Simulation summary

| Crystal | Space group | Case | Functional | Remark | Result | observed |
|---|---|---|---|---|---|---|
| TaPbSe2 | P-6m2 | at 1 GPa | PET-MAD-S 1.6 (machine-learned potential) | - | volume per atom 24 A^3/atom | TaPbSe2 (P-6m2) at ambient pressure: volume = 23.96 Å³/atom (diffraction) |
| LaGeAlTiO6 | F-43m | on the lattice of LaSnAlTiO6 | DFT (PBEsol) | doubtful | directionally averaged hole effective mass (harmonic mean) 1.228 mₑ | - |
| trigonal As<sub>3</sub>Se<sub>2</sub>S | P-3m1 | external pressure of 15 GPa | DFT-LDA | - | volume per atom 17 A^3/atom | - |
| cubic ReO<sub>3</sub> | - | uniaxial [001] strain of -1% | MACE-MPA-0 (machine-learned potential) | without LO-TO splitting | highest phonon wavenumber at q = 0 (without LO–TO splitting) 753 1/cm | - |
| orthorhombic Ta<sub>3</sub>WN<sub>4</sub> | Imm2 | ε<sub>biax</sub> = +2% in the (010) plane | DFT (PBEsol) | - | theoretical bandgap energy 0.0 eV | - |
| Al4P2AsSb | P-42m | -1.2% uniaxial strain along [110] | MACE-MPA-0 (machine-learned potential) | - | minimum optical phonon frequency ω<sub>min</sub> at the Γ point (imaginary modes negative) 87.80 1/cm | - |
| TiMoS4 | P-6m2 | - | PBE+D3(BJ) | - | bulk modulus B 56 GPa | - |
| trigonal SnO<sub>2</sub> | P3<sub>2</sub>21 | - | RPBE | - | theoretical bandgap energy 2.0 eV | SnO2 (rutile, P42/mnm): band gap = 3.5 eV |